Simulation summary

Compound, Space group, System, Functional, Volume [Å³ per atom], lab value
Mn₃Ge, "Pm3̄n, #223", -, GGA-PBEsol, 11.1, -
Sn₄Cu₂Pd, "C2/m, #12", -, HSE, 20.1, -
ZnO, Pm-3m, -, r²SCAN, 9.3, ZnO (P63mc): volume = 11.80 Å³/atom (diffraction)
ordered Cs₀.₅K₁.₅S, "Ibam, #72", -, r²SCAN, 36.7, -
HfCu₂SSe₂, "C2/m, #12", [010] axis strained uniaxially by -1.2%, HSE, 20.3, -
IrRu₂Ti₃, "I4/mmm, #139", "biaxial ε∥ = +2.4%, (001) plane", CHGNet 0.3.0 (machine-learned potential), 15.0, -
RuW₂B₂, "P4/mbm, #127", -, SevenNet-0 (machine-learned potential), 11.3, -
Fe₄UB, "P6/mmm, #191", -, MACE-MPA-0 (machine-learned potential), 12.3, -